First-principles data

Compound, Symmetry, Case, Method, Remark, Result, experiment
(11-20) B2CS surface, #160, 8.7-Å-thick slab, HSE06@PBE, -, electron affinity 3.7 eV, -
SnGe3, #186, "neutral V(Sn), 32-atom simulation cell, Sn-rich chemical potentials", GGA-PBEsol, doubtful, formation energy 2.0 eV, -
Cs5RbCl6, P-3m1, -, GGA-PBEsol, -, lattice constant a 4.832 Å; lattice constant c 23.72 Å, -
Ti3PdSi4, #6, -, MACE-MPA-0 (machine-learned potential), -, bulk modulus 123 GPa, -
YbTlSSe, #160, "neutral S(Se), supercell size: 28 atoms, reference: pure elements", GGA-PBEsol, doubtful, formation energy -0.2 eV, -
(110) MgCdTe2 surface, #122, 4.6-Å-thick slab, PBE0@PBE, -, ionization potential 6.5 eV, -
Pt2SSe3, #6, "two-dimensional structure, thickness of 2 layers", DFT-LDA, -, computed smallest direct gap 0.807 eV, -
corundum-type In2O3, R-3c, "neutral O vacancy, 40-atom cell", HSE, -, computed widest gap near the Fermi level 1.811 eV; computed gap between filled and empty levels 1.811 eV, "undoped In2O3 (corundum type, R-3c): band gap = 3.0 eV (approximate)"
BiPbP12, #2, -, rev-vdW-DF2, -, computed band gap 0.0 eV, -
Ga2TeSe, P3m1, "sheet, 3 layers", DFT-LDA, doubtful, ionization potential 5.3 eV, -
(10-10) 4H-SiC surface, #186, 10.7-Å-thick slab passivated with hydrogen, r²SCAN, -, electron affinity 2.2 eV, -
Ti2TaGe3, #13, -, GGA-PBEsol, -, density 8.425 g/cm³; mean distance to the nearest neighbour 2.637 Å; lattice constant a 5.132 Å; lattice constant b 8.468 Å; lattice constant c 5.097 Å; β of the conventional cell 118.4 °, -
Na6PbO5, I4mm, "Cd substituting for Na (4-fold site), 16.7% Cd", PBE+D3(BJ), doubtful, net spin moment of the cell 0.348 μB; largest spin moment on one atom 0.055 μB, -
InS, #58, -, GGA-PBE, doubtful, lattice constant a 4.824 Å, "a = 4.451, b = 10.65, c = 3.946 Å (orthorhombic, single crystal, 275 K, single-crystal X-ray diffraction, on the paper's own axes)"
HfZrTiNi3Sn3, Cm, -, GGA-PBE, -, formation energy -0.6 eV/atom, -
VWCrN3, #156, "C(N) (next to 3 Cr and 3 W), dopant: C, 16.7%", optB88-vdW, -, density of states within about 0.4 eV of the Fermi level 0.554 states/eV per atom, -
AgCu, P4/nmm, -, GGA-PBEsol, -, density of states within about 0.2 eV of the Fermi level 0.278 states/eV per atom; mean Fermi velocity 10.89 10⁵ m/s, -
(001) monoclinic NiWO4 surface, -, 5.0-Å-thick slab, revPBE, doubtful: it includes the strain energy of another functional's geometry, surface energy 0.8 J/m2, -
Cd4SO3, #215, -, r²SCAN, doubtful: it includes the strain energy of another functional's geometry, energy of mixing from CdO and CdS in the F-43m structure 44.15 meV/atom, -
Co, Fm-3m, "(001) surface, 15.6 Å film", GGA-PBEsol, -, density of states within about 0.2 eV of the Fermi level 1.157 states/eV per atom; spin polarisation near the Fermi level -74.72 %; largest spin moment on one atom 1.811 μB, -
CrFeN2, P3m1, -, MS2, -, density of states within about 0.4 eV of the Fermi level 0.523 states/eV per atom; spin polarisation near the Fermi level -1.14 %; largest spin moment on one atom 1.881 μB, -
ZrSnS2Se2, #156, "neutral Se(S) (next to 3 Zr), supercell size: 24 atoms, reference: pure elements", PBE+D3(BJ), -, formation energy 0.5 eV, -
Cs2S3, #36, -, PBE0@PBE, -, computed smallest direct gap 3.195 eV, -
Y2SSe2, #187, -, GLLB-SC, -, computed smallest direct gap 2.994 eV, -
SnGeSi4, Imm2, "(010) surface, 6.1 Å film, hydrogen-capped", HSE, -, computed smallest direct gap 1.804 eV, -
KCu4S3, #123, "Se(S) (4-fold site), site fraction 1/12", r²SCAN, -, substitution energy 0.3 eV, -
GaAl3N4, #156, "neutral Ga(Al) (site 1 of 3), supercell size: 32 atoms, reference: pure elements", GGA-PBE, doubtful: it includes the strain energy of another functional's geometry, formation energy 2.1 eV, -
TaVRu2, #123, -, PET-MAD-S 1.6 (machine-learned potential), -, volume 15 Å³/atom, -
HfTiSi4, #11, "neutral V(Hf), supercell size: 24 atoms, reference: pure elements", GGA-PBEsol, -, formation energy 3.4 eV, -
InGaSeTe, #160, "Sb(Te), site fraction 1/7", PBE+D3, doubtful: it includes the strain energy of another functional's geometry, substitution energy 1.0 eV, -
(11-20) HfWN2 surface, #187, 4.4-Å-thick slab, GGA-PBE, -, surface energy 2.5 J/m2, -
PtSeTe, #164, "Nb(Pt) (next to 6 Te), site fraction 1/8", GGA-PBE, -, density of states within about 0.4 eV of the Fermi level 0.271 states/eV per atom, -